At the revTPSS level, TaTi2Co6 (space group C222) shows a near-Fermi-level density of states (DOS, window half-width ≈ 0.2 eV) of 1.151 states/eV per atom, a spin polarization near E_F of -60.01 % and a maximum local spin moment of 0.915 μ_B.
At the SevenNet-0 (machine-learned potential) level, PtNiCu4Ga4 (space group P4mm) shows an elastic tensor component C11 of 122.9 GPa, an elastic tensor component C12 of 131.3 GPa, an elastic tensor component C13 of 123.4 GPa, an elastic tensor component C33 of 226.8 GPa and an elastic tensor component C44 of 21.55 GPa.
According to GGA-PBEsol, PbSbS2Br (space group C2/m) has a minimum distance from Pb to its nearest neighbors of 2.897 Å and a longest Pb–neighbour distance in the first coordination sphere of 2.978 Å.
According to r²SCAN, HCoSe2 (space group Cmcm) (under 2.5 GPa) has a near-Fermi-level density of states (DOS, window half-width ≈ 0.2 eV) of 0.288 states/eV per atom.
According to GGA-PBEsol, ordered CoGe0.5Si0.5 (space group P21/m) has a near-Fermi-level density of states (DOS, window half-width ≈ 0.2 eV) of 0.618 states/eV per atom, a spin polarization near E_F of -14.65 % and a maximum local spin moment of 0.272 μ_B.
According to GGA-PBEsol, SnSbF (space group P-6m2) (under 8 GPa) has a near-Fermi-level density of states (DOS, window half-width ≈ 0.2 eV) of 0.419 states/eV per atom and an average Fermi velocity of 7.603 10⁵ m/s.
At the AM05 level, WTi2VSi4 (space group Pmm2) (remark: doubtful: it includes the strain energy of another functional's geometry) shows a formation energy of -0.45 eV/atom.
According to GGA-PBEsol, ordered Hf0.5Zr0.5O2 (space group P4/nbm) (at the lattice parameters of HfTiO4) has an orientationally averaged effective hole mass (harmonic average) of 1.186 m_e.
As measured, unstrained Cu2MnSnS4 (I-42m) has a saturation moment per atom of 0.5875 μB (in a saturating field, 1.4 K, vibrating-sample magnetometry). At the WC level, stannite Cu2MnSnS4 (space group I-42m) (-1.5% biaxial strain in the (100) plane) shows a magnetization M of 0.61 Bohr magnetons per atom.
According to PBE+D3(BJ), ordered In0.25Ga0.75S (space group P3m1) (uniaxial strain ∥ [1-100]: -1.5%) has an E(ε) − E(0) of 1.529 meV atom⁻¹ and a uniaxial stress (+ tensile, − compressive) of -1.365 GPa.
At the PW91 level, HgMnSe2 (space group R3m) shows a maximum local spin moment of 4.267 μ_B.
According to SevenNet-0+D3(BJ) (machine-learned potential), ScIn2GaO6 (space group R-3) (R-3 ordered phase, 100% dissimilar pairs) has a bulk modulus K of 171 GPa.
At the GGA-PBEsol level, La2O2Se (space group P-3m1) (uniaxial strain ∥ [0001]: -1%) shows an effective mass of electrons of 0.84 m_e.
According to GGA-PBEsol, HfW2TiSi4 (space group Pm) has a mean atomic volume of 14.8 Å³ per atom.
According to r²SCAN, GaB2P3 (space group P3m1) (remark: doubtful: the result may have an error that comes from the set-up or the analysis) has a mean radius of the first coordination shell around the phosphorus site of 2.079 Å.
According to GGA-PBEsol, ordered Ga0.5Al0.5P0.75As0.25 (space group Pm) has a softest optical mode frequency at q = 0 (negative if unstable) of 70.73 cm^-1.